DFT results

* triclinic C$_{8}$H$_{12}$O$_{4}$ [P$\bar{1}$]: vdW-DF3-opt2 volume per atom 7.9 Å³/atom; vs expt.: volume = 8.83 Å³/atom (296 K, diffraction)
* tetragonal beta-bismuth trioxide, -0.5% biaxial strain in the (001) plane: PET-OMAD-S (machine-learned potential) volume per atom 16.6 Å³/atom; vs expt.: unstrained Bi2O3 (P-421c): volume = 16.91 Å³/atom (diffraction)